Simulation summary

crystal  symmetry  system  method  volume [Å³ per atom]  experiment
SnSiO4  P2  -1.2% biaxial strain in the (100) plane  rigid-ion Morse (force field)  14.5  -
BaCaTi<sub>2</sub>O<sub>6</sub>  P4/mmm, No. 123  biaxial ε<sub>∥</sub> = +1%, (001) plane  PBEsol  12.1  -
Zn<sub>4</sub>S<sub>2</sub>SeTe  P3m1, No. 156  -  PBEsol  22.1  -
GdScO3  P3m1  -  SevenNet-0 (machine-learned potential)  13.0  GdScO3 (Pnma): volume 12.47 Å³/atom (diffraction)